Calculated properties

| Compound | Space group | Case | Functional | Remark | Result | experimental value |
|---|---|---|---|---|---|---|
| RuCo2Pt2Al5 | Amm2 | - | PET-OMat-S (machine-learned potential) | - | atomic volume 13.3 A^3/atom | - |
| Y2Pd6B | R-3m | (0001) surface, 9.3 Å film | DFT-r2SCAN | - | WF 4.36 eV | - |
| Mn2AgAuCu2Al2 | P-4m2 | - | SOGGA | doubtful: it includes the strain energy of another functional's geometry | mixing energy relative to MnAuCuAl and MnAgCuAl in the F-43m structure 1.650 meV per atom | - |
| lithium niobite (LiNbO2) | - | gallium-for-niobium substitution (Ga_Nb), 1 in every 8 substituted | RS-DDH | doubtful | computed largest spacing between adjacent energy levels near the Fermi level 0.586 eV | - |
| Zr2PtPdCu2In2 | P-4m2 | neutral In-on-Pd antisite, 32-atom cell | optB88-vdW | - | density of states within about 0.4 eV of the Fermi energy 0.319 states/eV per atom | - |
| YScAl4N6 | #6 | - | DFT-PBEsol | - | ΔE_f -1.37 eV per atom | - |
| Cs2TlAs | #11 | mercury-for-thallium substitution (Hg_Tl), Hg doping level: 25% | AM05 | doubtful | total spin moment per cell 0.000 μB; largest single-site spin moment (m_max) 0.000 μB | - |
| PbMn2Br6 | - | tellurium-for-bromine substitution (Te_Br) (next to 3 Mn) in a sheet, 1 in every 18 substituted | DFT-r2SCAN | - | total spin moment per cell 29 μB; largest single-site spin moment (m_max) 4.624 μB | - |
| Cs3CdBr5 | #140 | - | DFT-r2SCAN | - | cell length a 9.630 angstrom; length of lattice vector c 15.99 angstrom | a = 9.563, c = 15.862 Å (diffraction) |
| Pt2Si | P31m | Zn substituting for Pt (11-fold site), 1 in 18 | PET-OMat-S (machine-learned potential) | - | ΔE_sub 0.23 eV | - |
| stannite-type Cu2HgSnTe4 | - | substitutional boron on the copper site, 1 in every 8 substituted | DFT-HSE06 | doubtful: it includes the strain energy of another functional's geometry | ΔE_sub 3.55 eV | - |
| Nb2Rh (101) surface | #140 | 10.0 Å thick film | HISS | - | computed E_g 0.00 eV | - |
| Mg5Zn (11-20) surface | #187 | 4.7 Å thick film | PET-OMat-S (machine-learned potential) | - | E_surf 0.70 J/m² | - |
| RbCaVI4Cl2 | #5 | - | DFT-PBEsol | - | total magnetic moment per atom 0.22 Bohr magnetons per atom | - |
| AgSbS2 (010) surface | #13 | 11.4 Å thick film | DFT-r2SCAN | - | computed E_g 1.00 eV | bulk AgSbS2 (miargyrite, monoclinic, Cc): band gap 1.72 eV (powder, diffuse reflectance spectroscopy) |
| Zr2RhAu6 | C2/m | (001) surface, 12.5 Å film | HSE12s | doubtful: it includes the strain energy of another functional's geometry | E_surf 1.61 J/m² | - |
| CaMoO4 | #13 | - | DFT-r2SCAN | - | cell length a 4.958 angstrom; lattice constant b 5.580 angstrom; length of lattice vector c 5.577 angstrom; ρ 4.305 g/cc; mean NN distance 1.898 angstrom; average bond length from Ca to its 6 closest atoms 2.455 angstrom | CaMoO4 (scheelite, I41/a): density 4.256 g/cm³ (298 K, X-ray diffraction) |
| HgZn3Te4 (010) surface | #8 | 8.7 Å thick film | MACE-MPA-0 (machine-learned potential) | - | E_surf 0.15 J/m² | - |
| Th2N2Se | #164 | tellurium-for-selenium substitution (Te_Se), 1 in every 6 substituted | DFT-HSE06 | doubtful: it includes the strain energy of another functional's geometry | ΔE_sub 1.19 eV | - |
| Cs5CuSb2 (11-20) surface | #166 | 9.5 Å thick film | r2SCAN+rVV10 | - | E_surf 0.37 J/m² | - |
| Mn2TiSe4 (010) surface | #8 | 7.0 Å thick film | DFT-r2SCAN | - | mean NN distance 2.480 angstrom; height difference between the highest and lowest nuclei in the film 7.029 angstrom; min. internuclear distance 2.399 angstrom | - |
| Pb2SnSe2Te | #156 | antimony-for-tin substitution (Sb_Sn), 1 in every 4 substituted | r2SCAN+rVV10 | - | computed E_LUMO − E_HOMO 0.000 eV | - |
| HNiOF | #160 | palladium-for-nickel substitution (Pd_Ni), 1 in every 7 substituted | DSH | doubtful: the run may have ended in a false, metastable or unconverged electronic or spin state | computed largest spacing between adjacent energy levels near the Fermi level 6.117 eV; computed E_LUMO − E_HOMO 6.117 eV; total spin moment per cell 10 μB | - |
| NbCuIn2 | #123 | neutral copper-on-indium antisite defect (Cu_In), 32-atom host supercell | DFT-r2SCAN | - | average nearest-neighbor outward relaxation at the defect site -0.081 angstrom; greatest distance moved by any host atom 0.136 angstrom | - |